Computed values

| compound | symmetry | theory | formation energy from the elements [eV per atom] | experiment |
|---|---|---|---|---|
| double perovskite Ba2CoWO6 | - | B3LYP | -2.64 | - |
| ferruccite (NaBF4) | Cmcm, No. 63 | optB86b-vdW | -3.05 | formation enthalpy -1774 kJ/mol (single crystal, 298 K) |
| skutterudite RhSb3 | - | r2SCAN+D4 | -0.44 | formation enthalpy -135.2 kJ/mol (powder, high-temperature direct synthesis calorimetry) |
| eta-AuSn4 | Ccce | r2SCAN+rVV10, corrected for spin-orbit coupling | -0.01 | AuSn4 (phase not stated): formation enthalpy -9.25 kcal/mol (298.15 K) |
| hexagonal TiMn2 | P63/mmc, No. 194 | AM05 | -0.32 | formation enthalpy -86.75 kJ/mol, or -0.2997 eV/atom (298 K, drop calorimetry) |
| Ruddlesden-Popper Sr2TiO4 | - | LAK | -3.34 | formation enthalpy -3.387 eV/atom (298 K, Kubaschewski's thermochemical tables) |
| delta-MoN | P63mc, No. 186 | BLYP | -0.29 | MoN (phase not stated): formation enthalpy -70 kJ/mol |
| sigma-Ta2Al | P42/mnm | revPBE+D3 | -0.27 | formation enthalpy -34.2 kJ/mol (298 K, Knudsen effusion mass spectrometry) |
| rhombohedral BiI3 | R-3 | OFR2 | -0.48 | formation enthalpy -150 kJ/mol (298 K) |
| orthorhombic RbY(TeO3)2 | Pnma, No. 62 | LAK | -2.10 | - |
| fcc PdH | - | SCAN | -0.07 | - |
| rhombohedral Sb2Te3 | R-3m | r2SCAN+rVV10 | -0.13 | formation enthalpy -56.5 kJ/mol (rhombohedral, 298 K) |
| orthorhombic IrSi | - | r2SCAN+rVV10 | -0.72 | formation enthalpy -133.89 kJ/mol |
| CaBi2 | Cmcm | B3LYP | -0.55 | - |
| orthoferrite SmFeO3 | Pnma, No. 62 | HSE06+D3 | -2.80 | formation enthalpy -1367 kJ/mol, or -2.834 eV/atom (compiled experimental thermochemistry) |
| marcasite CrSb2 | - | rev-vdW-DF2 | 0.08 | - |